| formula | symmetry | case | functional | average volume per atom [Å^3/atom] | measured |
|---|---|---|---|---|---|
| Ni8Si16H | Imm2 | nonmagnetic calculation | r²SCAN | 12.8 | - |
| ZnRh2O4 | Fd-3m | - | r²SCAN | 11.1 | volume = 11.12 Å³/atom (diffraction) |
| AlSbO4 | P-421m | - | r²SCAN | 10.2 | - |
| WC | Fm-3m | no spin | r²SCAN | 10.4 | WC (P-6m2): volume = 10.32 Å³/atom (diffraction) |
| Rb2CuNbTe4 | C2 | - | r2SCAN+rVV10 | 36.0 | - |
| In11P8Te4 | P-42m | - | r2SCAN+rVV10 | 28.6 | - |
| Mg(OH)F | P-3m1 | - | r2SCAN+rVV10 | 9.2 | Mg(OH)F (Pnma): volume = 9.10 Å³/atom (diffraction) |
| RbSiTe2 | Fmm2 | - | r²SCAN | 41.2 | - |
| SrBi2B4O10 | P-1 | - | r²SCAN | 12.3 | - |
| ZnBe2SeS2 | Cmc21 | - | HSE | 16.9 | - |
| LaZr35 | P-6m2 | - | r²SCAN | 23.4 | - |
| Sr8HgSn7O24 | P-1 | nonmagnetic calculation | r2SCANh | 13.3 | - |
| HfSi5N8 | Cmc21 | - | HSE | 11.1 | - |
| rock-salt CdS | - | - | r²SCAN | 20.3 | CdS (F-43m): volume = 24.81 Å³/atom (diffraction) |
| BaLuHO2 | Imma | - | r²SCAN | 15.6 | - |
| Rb2SrSnO4 | I-4 | - | HSE | 22.2 | - |
| Ba2CrS4 | Pnma | - | r²SCAN | 26.7 | - |
| Ru8GeSi7 | Pm-3m | - | GGA-PBEsol | 12.5 | - |
| LiPt2Ge | I4/mcm | - | r²SCAN | 15.0 | - |
| Mo2GeN | P63/mmc | - | r²SCAN | 12.8 | - |
| Y2ScPt2 | R-3 | - | r²SCAN | 23.0 | - |
| AlAs | P42/mnm | - | r2SCAN+rVV10 | 23.8 | AlAs (F-43m): volume = 22.67 Å³/atom (diffraction) |
| VCrB8 | Pmmm | - | r²SCAN | 7.6 | - |
| Co2Pd | I4/mmm | - | r²SCAN | 12.3 | - |